How well do first-principles methods describe Tl2TiF6 (P-3m1)?

Lattice constant c. Calculations give 4.779 Å with GGA-PBEsol, 4.756 Å with r2SCAN meta-GGA and 4.957 Å with GGA-PBE. Experiment gives 4.856 Å (powder X-ray diffraction).

Lattice constant a. Calculations give 5.917 Å with r2SCAN meta-GGA, 6.032 Å with GGA-PBE and 5.877 Å with GGA-PBEsol. In the lab it is 5.961 Å (powder X-ray diffraction).